Calculated properties

* Pb3O4 [P42/mbc]: r2SCAN energy above hull 0.0 meV/atom, cohesive energy 4.00 eV/atom, density 8.67 g/cm³, formation energy with spin-orbit coupling -1.059 eV/atom; vs lab value: cohesive energy = 3.3927 eV per atom (tetragonal, 0 K), density = 9.1 g/cm³ (298 K), formation enthalpy = -718.6 kJ/mol (298 K, Kubaschewski thermochemical tables)
* orthorhombic indium vanadate, Mg-for-In substitution: r²SCAN with HSE06 band edges zero phonon line (electron capture at charge 0) 3.80 eV, relaxation energy (electron capture at charge 0) 0.81 eV, mean phonon energy (electron capture at charge 0) 69 meV, lower bound on the Huang Rhys factor (electron capture at charge 0) 11.7, classical barrier to nonradiative capture (electron capture at charge 0) 2.75 eV, emission peak if radiative (electron capture at charge 0) 2.99 eV
* chalcopyrite AGSe [I-42d, #122], Se interstitial: r²SCAN+rVV10 with HSE06 band edges transition level above valence band (+1/0) 0.32 eV, transition level below conduction band (+1/0) 1.12 eV
* In4As3Se [I-42m]: r²SCAN+rVV10 formation energy -0.33 eV/atom
* WSiO5 [C2/c], (110) surface, ending in Si over 2 O, from the bulk band edges: r2SCAN ionization energy 8.43 eV
* hexagonal SrCuSb [P6_3/mmc, #194], Mg-for-Cu substitution, at the allowed chemical potentials that minimize its formation energy: r²SCAN+rVV10 with HSE06 band edges formation energy with Fermi level at valence band top (charge +1) 1.07 eV, formation energy with Fermi level at valence band top (charge 0) 1.44 eV
* NaAg2TcBr8 [P2/m]: r²SCAN+rVV10 volume 27.3 Å³/atom
* 2H-tungsten diselenide, Ti in an interstitial position: r²SCAN+rVV10 with HSE06 band edges (remark: further charges may be stable) zero phonon line (hole capture at charge +1) 0.88 eV, relaxation energy (hole capture at charge +1) 0.06 eV, emission peak if radiative (hole capture at charge +1) 0.82 eV, emission width at 300 K (hole capture at charge +1) 0.13 eV
* Sr2Bi3 [Pnna], (100) surface, ending in Bi over 2 Sr and, on the other side, ending in 2 Bi over 2 Sr: r²SCAN+rVV10 mean surface energy 0.56 J/m², mean tensile surface stress averaged over directions 0.7 N/m
* monoclinic ordered CaSe0.2S0.8 [C2/m, #12], Cl-for-S substitution, Wyckoff 4i, x = 0.4, y = 0, z = 0.1, growth conditions giving the defect its lowest formation energy: r²SCAN with HSE06 band edges formation energy with Fermi level at valence band top (charge +1) -2.97 eV, formation energy with Fermi level at valence band top (charge 0) 0.22 eV
* tetragonal MgAs2 [I4_122, #98], Te-for-As substitution: r²SCAN with HSE06 band edges transition level above valence band (+1/0) 1.36 eV, transition level below conduction band (+1/0) 0.13 eV
* orthorhombic Ba2AsSe3Br [Pnma, #62], Se-on-Br antisite, at the allowed chemical potentials that minimize its formation energy: r²SCAN+rVV10 with HSE06 band edges (remark: further charges may be stable) formation energy with Fermi level at valence band top (charge +1) 1.61 eV, formation energy with Fermi level at valence band top (charge 0) 0.62 eV, formation energy with Fermi level at valence band top (charge -1) 1.10 eV
* dolomite-type CaSn(BO3)2, Sn-on-Ca antisite: DD-RSH-CAM (remark: further charges may be stable) transition level above valence band (+2/0) 4.17 eV, transition level below conduction band (+2/0) 3.82 eV
* C, Mo migration by the interstitial mechanism, diamond-cubic, charge 0: HSE06 (remark: At the highest saddle the closed shell isn't the lowest electronic state) migration barrier (in all three dimensions) 4.31 eV
* rhombohedral CuGeAsS [R3m, #160], S-on-As antisite, at the allowed chemical potentials that minimize its formation energy: r²SCAN with HSE06 band edges (remark: further charges may be stable) formation energy with Fermi level at valence band top (charge +1) 0.91 eV, formation energy with Fermi level at valence band top (charge -1) 2.04 eV
* triclinic bismuth octaborate (Bi2B8O15) [P-1, #2], (101) surface plane, B termination above a half-occupied layer of O, a half-occupied layer of B, a half-occupied layer of O, O and O: r2SCAN filled surface states above valence top 0.51 eV, empty surface states below conduction bottom 0.15 eV, tensile surface stress averaged over directions -0.2 N/m